{"compound": "Zn2PI", "space_group": "R3m", "method": "GLLB-SC", "calculated Eg [eV]": 1.81}
{"compound": "WGeSi", "system": "(110) surface slab, thickness ~9 Å, Ta replacing the outermost Ge atoms", "method": "DFT-PBEsol", "calculated Eg [eV]": 0.00}
{"compound": "Zn3CdS3Se", "space_group": "Cm, monoclinic", "method": "HSE06@PBE", "calculated Eg [eV]": 2.66}
{"compound": "WMoSe4", "space_group": "C2/m, monoclinic", "system": "nanosheet, 1L", "method": "HSE06@PBE", "calculated Eg [eV]": 2.06, "experimental value": "Mo0.5W0.5Se2 (monolayer, P63/mmc): optical gap = 1.57 eV (monolayer, 300 K, photoluminescence)"}
{"compound": "GeSn2Si3N8", "space_group": "Pm, monoclinic", "method": "HSE06@PBE", "calculated Eg [eV]": 3.39}
{"compound": "Hf2ZrPtS8", "system": "nanosheet", "method": "DFT-PBEsol", "calculated Eg [eV]": 0.80}
{"compound": "W2S3Se", "space_group": "Pmn21", "method": "PBE+D3(BJ)", "calculated Eg [eV]": 0.84}
{"compound": "BaSrCl4", "space_group": "P4/mmm, tetragonal", "system": "(101) surface, 12.3 Å thick layer", "method": "HSE06@PBE", "calculated Eg [eV]": 6.53}
{"compound": "chalcopyrite CuAlSe2", "space_group": "I-42d, tetragonal", "system": "(110) surface, 6.0 Å thick layer", "method": "RPBE", "calculated Eg [eV]": 0.80, "experimental value": "bulk CuAlSe2 (I-42d): band gap = 2.61 eV (diffuse reflectance)"}
{"compound": "Cr2SOBr2", "system": "nanosheet", "method": "hybrid DFT (HSE06)", "calculated Eg [eV]": 2.39}
{"compound": "TaW6", "space_group": "Fmmm, orthorhombic", "system": "(010) surface, 6.7 Å thick layer", "method": "DFT-PBEsol", "calculated Eg [eV]": 0.00}
{"compound": "Mn3Ir", "space_group": "P63/mmc, hexagonal", "method": "RPBE", "calculated Eg [eV]": 0.00, "experimental value": "Mn3Ir (L12 (AuCu3 type), Pm-3m): band gap = 0 eV (metallic, no gap)"}
{"compound": "Si3CGe2", "space_group": "P3m1", "system": "(11-20) surface, 7.3 Å film", "method": "DFT-PBEsol", "calculated Eg [eV]": 0.00}
{"compound": "alpha-CaF2", "method": "hybrid DFT (HSE06)", "calculated Eg [eV]": 9.49, "experimental value": "band gap = 11.8 eV"}
{"compound": "HfVSe4", "space_group": "C2/m, monoclinic", "system": "nanosheet, 1L", "method": "hybrid DFT (HSE06)", "calculated Eg [eV]": 0.00}
{"compound": "Bi2O2Se", "space_group": "I4/mmm", "system": "(101) surface, 3.7 Å film", "method": "DFT-PBEsol", "calculated Eg [eV]": 1.71}
{"compound": "PdPb2", "space_group": "I4/mcm", "system": "(101) surface, 8.9 Å film", "method": "DFT (LDA)", "calculated Eg [eV]": 0.00, "experimental value": "bulk PdPb2 (I4/mcm): band gap = 0 eV (a metal, no gap)"}
{"compound": "CdHgTe2", "system": "(11-20) surface slab, thickness ≈ 7 Å, indexed as {110} in the underlying cubic cell, S substituted for the outermost Te", "method": "DFT-PBE", "calculated Eg [eV]": 0.60}
{"compound": "Mg2SnO4", "space_group": "Pbam, orthorhombic", "system": "(100) surface, 7.8 Å thick layer", "method": "hybrid DFT (HSE06)", "calculated Eg [eV]": 3.21}
{"compound": "Nb2AsP", "space_group": "Pmm2, orthorhombic", "system": "(100) surface, 15.2 Å thick layer", "method": "hybrid DFT (HSE06)", "calculated Eg [eV]": 0.00}
{"compound": "Ge2Sc2Se5", "space_group": "P-3m1, trigonal", "system": "nanosheet, number of layers: 2", "method": "hybrid DFT (HSE06)", "calculated Eg [eV]": 1.25}
{"compound": "zinc-blende BP", "space_group": "F-43m", "system": "(110) surface, 11.2 Å film", "method": "hybrid DFT (HSE06)", "calculated Eg [eV]": 1.04, "experimental value": "bulk BP (zinc blende, F-43m): band gap = 2.0 eV"}
{"compound": "FeSi-type RuSi", "space_group": "P213", "system": "(001) surface, 7.1 Å film", "method": "r²SCAN+D3(BJ)-ATM", "calculated Eg [eV]": 0.00, "experimental value": "bulk RuSi (P213): band gap = 0.31 eV (activated resistivity)"}
{"compound": "MgSnAs2", "space_group": "R3m", "method": "BLYP", "calculated Eg [eV]": 0.00}